DFT results

Within r2SCAN+SOC, the lanthanum scandium sulfide La3ScS4 (space group Cmmm) is found to have a calculated band gap of 0.00 eV. Within PET-OMAD-S (machine-learned potential), the gallium aluminum phosphide GaAlP2 (space group R3m) is found to have an energy relative to the P-4m2 structure of -0.62 meV/atom. Within MACE-MPA-0 (machine-learned potential), Ba3SnS4O (space group R3m) is found to have a shear modulus (Hill average) of 11.37 GPa, a Young's modulus (Hill average) of 31.24 GPa, an elastic constant C11 of 69.27 GPa, an elastic constant C12 of 51.43 GPa, an elastic constant C13 of 27.28 GPa and an elastic constant C33 of 43.90 GPa. Within DFT (r2SCAN), Ta4NbW (space group C2/m) (+0.8% biaxial strain in the (010) plane) is found to have a lowest optical phonon at the zone centre (negative if imaginary) of 106.7 cm⁻¹. Ni5In intermetallic (space group P-62m) (fixed Cu5In cell) was studied in DFT (r2SCAN) (remark: doubtful: the result may have an error that comes from the set-up or the analysis; without LO-TO splitting), where its highest zone-center phonon equals 211 cm-1. Within DFT (r2SCAN), Ge4S2SeTe (space group Cm) (at 1 GPa) is found to have a calculated smallest direct gap of 0.629 eV. NaCa2PO (space group P4/mmm) was studied in hybrid DFT (HSE06), where its calculated smallest direct gap equals 1.836 eV. the sodium silver sulfide NaAgS (space group P63/mmc) was studied in PBEsol+D3(BJ) (remark: doubtful: it relaxed to a cell whose proportions differ from the given one's by over 8%), where its formation energy equals -0.68 eV/atom. ZrNi2P2 (space group I4/mmm) was studied in optPBE-vdW, where its density of states within about 0.2 eV of the Fermi level equals 0.445 states/eV per atom. Within PET-OMat-S (machine-learned potential), the cobalt gallium selenide CoGa2Se4 (space group I-42m) is found to have a formation energy of -0.43 eV/atom. In3AlSb2Te6 (space group C2/m) was studied in SevenNet-0 (machine-learned potential), where its formation energy equals -0.25 eV/atom. Within MS-B86bl, ZnO (zinc oxide) (space group P42/mmc) is found to have a volume of 12.4 Å³/atom. Experimentally, ZnO (P63mc) has a volume of 11.90 Å³/atom (293 K, diffraction). LuAg2In intermetallic (space group Fm-3m) was studied in WC (remark: doubtful: it includes the strain energy of another functional's geometry), where its formation energy equals -0.36 eV/atom. Within DFT (r2SCAN), Mg3Hf2TiZr3Pd3 (space group Cmm2) is found to have a formation energy of -0.39 eV/atom. Within DFT-LDA, SnGeSi6 (space group Pmm2) is found to have a volume of 21.7 Å³/atom. ZrNi2Si2 (space group I4/mmm) (+1.5% uniaxial strain along [001]) was studied in BLYP, where its density of states within about 0.2 eV of the Fermi level equals 0.626 states/eV per atom, its energy relative to the unstrained cell equals 1.479 meV/atom and its uniaxial stress, positive in tension equals 2.295 GPa. GaGeSbSe4 (space group R3m) was studied in hybrid DFT (HSE06), where its density of states within about 0.2 eV of the Fermi level equals 0.060 states/eV per atom. KOsF6 (space group R-3m) was studied in HSE12 (remark: doubtful), where its electron effective mass equals 5.92 m_e. Within r2SCAN+rVV10, the tin germanide SnGe5 (space group P-4m2) is found to have a calculated band gap of 0.00 eV. Within PET-OMat-S (machine-learned potential), BaAuGaSn2 intermetallic (space group I4mm) is found to have an elastic constant C44 of 28.52 GPa, a Poisson's ratio (Hill average) of 0.321, a longitudinal speed of sound in a polycrystal of 3.111 km/s, a transverse speed of sound in a polycrystal of 1.596 km/s and an elastic Debye temperature of 177.1 K. MgHgO2 (space group R-3m) was studied in PBEsol+D3(BJ), where its volume equals 13.0 Å³/atom. VRh3 intermetallic (space group P63/mmc) was studied in DFT (PBEsol), where its density of states within about 0.2 eV of the Fermi level equals 0.592 states/eV per atom. Within DFT (r2SCAN), Ga2Al2As3Sb (space group Cmm2) is found to have a formation energy of -0.44 eV/atom. Within hybrid DFT (HSE06), MgHg2Zn2Te5 (space group Imm2) is found to have a calculated band gap of 1.12 eV. Within DFT (PBEsol), Mg7S2Se3Te2 (space group R3m) (biaxially strained by +2% in the (0001) plane) is found to have a lowest optical phonon at the zone centre (negative if imaginary) of 23.86 cm⁻¹, a mean electronic relative permittivity of 4.944 and a long-wavelength refractive index (mean over directions) of 2.224. ScCo4Au (space group F-43m) was studied in PBEsol+SOC, where its magnetic moment equals 0.92 μB/atom. Within r2SCAN+D3(BJ), alpha-oxygen (O) (under 4.5 GPa) is found to have a volume of 12.3 Å³/atom. BaSr3AsGe3 (space group Pmm2) was studied in DFT (PBEsol), where its volume equals 28.7 Å³/atom. the magnesium cadmium selenide MgCdSe2 (space group Cm) was studied in optB88-vdW (remark: doubtful: it includes the strain energy of another functional's geometry), where its formation energy equals -0.97 eV/atom. Within DFT (PBEsol), TiWCu (space group P4/nmm) (+3.6% biaxial strain in the (110) plane) is found to have a density of states within about 0.2 eV of the Fermi level of 0.554 states/eV per atom, a Drude plasma energy (mean over directions) of 4.299 eV, a resistivity times mean free path, ρλ (mean over directions) of 11.72 10⁻¹⁶ Ω m², an energy relative to the unstrained cell of 36.48 meV/atom and a mean in-plane stress, positive in tension of 10.53 GPa. LaLuH4 (space group P4/nmm) (2 + 2 superlattice) was studied in DFT (r2SCAN), where its density of states within about 0.4 eV of the Fermi level equals 0.241 states/eV per atom. Within HSE06+D3(BJ), TiWSSe3 (space group P3m1) is found to have a calculated band gap of 0.00 eV.